Computed values

Task: estimate the PBEsol, Reuss's bound at 300 K result for rhombohedral CsTlO2 (R-3m).
Answer: PBEsol-calculated K_Reuss at 300 K 72 GPa

Task: estimate the PBE result for La2O2Se (Amm2).
Answer: theoretical smallest direct gap 2.60 eV

Q: What does r2SCAN give for cubic LiV2O4 (Fd-3m)?
A: The net magnetic moment μ is 0.4 μ_B/atom.

Task: estimate the r²SCAN+U result for tetragonal Cs2NiFeO4 (I-4).
Answer: crystal density 5.10 g/cm³ and energy relative to the most stable decomposition products 34 meV/atom

Task: estimate the r2SCAN result for orthorhombic KHf2Se6 (Immm).
Answer: net magnetic moment μ 0.0 μ_B/atom

Task: estimate the PBE result for TlAuSe (Cmcm).
Answer: crystal density 8.46 g/cm³, energy relative to the most stable decomposition products 17 meV/atom and cohesive energy 2.82 eV atom⁻¹

Q: What does HSE06 give for LuMgO2F (P63/mmc)?
A: The atomic volume is 12 Å^3/atom.

Task: estimate the PBE result for rhombohedral MoO2 (R3m).
Answer: formation energy per atom -1.9 eV atom⁻¹
Experiment gives MoO2 (P21/c) a formation enthalpy of -588.9 kJ/mol (298 K).

Task: estimate the r²SCAN+rVV10 result for monoclinic Pb2CdO2Cl2 (C2/m).
Answer: crystal density 6.99 g/cm³, energy relative to the most stable decomposition products -33 meV/atom and cohesive energy 3.70 eV atom⁻¹

Task: estimate the HSEsol result for TlAu3Se2 (P-3m1).
Answer: formation energy per atom -0.1 eV atom⁻¹

Q: What does r²SCAN+rVV10 give for trigonal CsFeWO5 (P3_1)?
A: The formation energy per atom is -2.1 eV atom⁻¹.

Q: What does HSE06 give for cubic NbTl3Po4 (I-43m)?
A: The theoretical electronic band gap is 1.5 eV.

Task: estimate the r2SCAN result for Cs2MnP2 (Ibam).
Answer: theoretical electronic band gap 0.0 eV

Task: estimate the PBE result for orthorhombic GdScF6 (Imma).
Answer: crystal density 2.73 g/cm³, energy relative to the most stable decomposition products 39 meV/atom and cohesive energy 5.81 eV atom⁻¹

Q: What does r2SCAN give for triclinic Na4CaO3 (P-1)?
A: The formation energy per atom is -1.7 eV atom⁻¹.

Q: What does HSE06 give for orthorhombic Cs2AgAsSe4 (Fddd)?
A: The theoretical electronic band gap is 1.8 eV.

Q: What does r2SCAN give for tetragonal BaMnBeAs2 (I-4m2)?
A: The crystal density is 5.38 g/cm³, the energy relative to the most stable decomposition products is 51 meV/atom and the cohesive energy is 3.80 eV atom⁻¹.

Task: estimate the r²SCAN+rVV10 result for orthorhombic Ag3I2Br (Immm).
Answer: theoretical smallest direct gap 1.42 eV

Q: What does r2SCAN give for tetragonal Na2MnI4 (I-42m)?
A: The net magnetic moment μ is 0.7 μ_B/atom.

Q: What does r²SCAN+rVV10 give for MnCoSb2 (P-3m1)?
A: The crystal density is 7.93 g/cm³, the energy relative to the most stable decomposition products is 6 meV/atom, the cohesive energy is 3.70 eV atom⁻¹ and the total DOS at the Fermi energy is 0.32 per eV per atom.

Task: estimate the r²SCAN+rVV10 result for trigonal Cr2UO6 (P-31m).
Answer: atomic volume 11 Å^3/atom
When it is measured, the volume is 11.07 Å³/atom (diffraction).

Q: What does r2SCAN give for PbLaSbO6 (P6322)?
A: The electronic dielectric permittivity ε_el (r2SCAN meta-GGA) is 4.06.

Task: estimate the PBE result for monoclinic LaCo6 (C2/m).
Answer: formation energy per atom 0.1 eV atom⁻¹

Task: estimate the HSE06 result for monoclinic LiHf2AsS3 (P2_1/m).
Answer: theoretical electronic band gap 0.7 eV